Simulation summary

In the lab, AsSi (C2/m) at ambient pressure shows a band gap of 1.45 eV (powder, diffuse reflectance). monoclinic AsSi [C2/m] (at p = 1.5 GPa) was studied in HSE06+D3(BJ), where its computed bandgap equals 0.9 eV.
Within r2SCAN, Cu₂Hf [P6/mmm] is found to have a product of resistivity and electron mean free path in the ab plane of 14.30 10⁻¹⁶ Ω m² and a ρλ figure of merit for c-axis transport of 11.28 10⁻¹⁶ Ω m².
Within PBEsol, AlNbRhRu [I4̄m2] (same cell size and shape as NbRuNiAl) (remark: without LO-TO splitting) is found to have a highest Γ-point phonon frequency of 359 cm⁻¹.
Mn₃S₂Te₂Zn [Pm] (+2.4% shear, axes [001] and [010]) was studied in PBEsol, where its total magnetic moment per atom equals 0.0 μ_B/atom.
Within SOGGA11, AgNi₄Sb [C2/m] is found to have a DOS near E_F (about ±0.2 eV) of 1.095 states/eV per atom.
Within PET-OMAD-S (machine-learned potential), Mo8CuAg [P-1] is found to have a cell volume per atom of 15 Å³ per atom.
Al6As5Sb [C222] was studied in PBEsol (remark: without LO-TO splitting), where its highest Γ-point phonon frequency equals 375 cm⁻¹.
Within r2SCAN, Ca2BiTaO6 [R-3] is found to have a computed min. direct gap of 2.739 eV.
ordered Mg₀.₅Zn₀.₅La₂ [P4/mmm] was studied in PET-MAD-S 1.6 (machine-learned potential), where its lowest optical phonon frequency at Γ (imaginary shown as negative) equals 46.70 cm⁻¹.
AgInSn [P4/nmm] was studied in sX-LDA, where its computed bandgap equals 0.0 eV.
Within GFN1-xTB (tight binding), tetragonal PtS ((110) in-plane biaxial strain of -2.4%) (remark: doubtful: it relaxed to a cell whose proportions differ from the given one's by over 8%) is found to have a lowest optical phonon frequency at Γ (imaginary shown as negative) of 75.78 cm⁻¹.
Rh₂TiZn [P4/mmm] was studied in r2SCAN, where its cell volume per atom equals 14 Å³ per atom.
Experimentally, NbS2 (3-layer polytype, R3m) at ambient pressure has a highest zone-centre phonon of 450 cm⁻¹ (Raman spectroscopy). Within rVV10, NbS₂ [R3̄m] (at p = 1 GPa) (remark: without LO-TO splitting) is found to have a highest Γ-point phonon frequency of 380 cm⁻¹.
ILiNi₂O₆ [R3] was studied in r2SCAN, where its electron effective mass equals 0.60 m_0.
Ca2NiIn [P4/mmm] was studied in SG4, where its computed bandgap equals 0.0 eV.
Within HSE06, MgCd4Se4S [P1] is found to have a theoretical density of 4.931 g cm⁻³, an average nearest-neighbour interatomic distance of 2.565 Å, a lattice constant a of 6.051 Å, a unit cell dimension b of 7.403 Å, a cell parameter along the c axis of 7.411 Å and a mean interatomic distance between sulfur and its 4 nearest neighbouring atoms of 2.536 Å.
Within PBEsol, ordered Hf₀.₅Zr₁.₅Pd [P4mm] is found to have a lowest optical phonon frequency at Γ (imaginary shown as negative) of 71.67 cm⁻¹.
Within rVV10, Cl₃Te [Cm] (at p = 4 GPa) (remark: without LO-TO splitting) is found to have a highest Γ-point phonon frequency of 306 cm⁻¹.
HfLaNbO₆ [P3̄1c] ((0001) in-plane biaxial strain of +0.5%) was studied in HSE12+SOC, where its computed min. direct gap equals 5.849 eV.
Hf₂PtSe₃Te₃ [Cm] (ε_[010] = -2%, uniaxial) was studied in rVV10, where its elastic strain energy equals 3.074 meV/atom and its uniaxial normal stress (compression negative) equals -1.796 GPa.
In the lab, OZn (P63mc) shows a volume of 11.90 Å³/atom (298 K, diffraction). Within PBEsol, OZn [P4₂/mnm] is found to have a cell volume per atom of 12 Å³ per atom.
Within PET-OMat-S (machine-learned potential), HfZr2Cu [P4/mmm] is found to have a lowest optical phonon frequency at Γ (imaginary shown as negative) of 96.23 cm⁻¹.
CoRu₃Sn₈ [P422] was studied in HSEsol, where its computed bandgap equals 0.0 eV.
CaAl2Cu4 [I4/mmm] was studied in r2SCAN, where its cell volume per atom equals 15 Å³ per atom.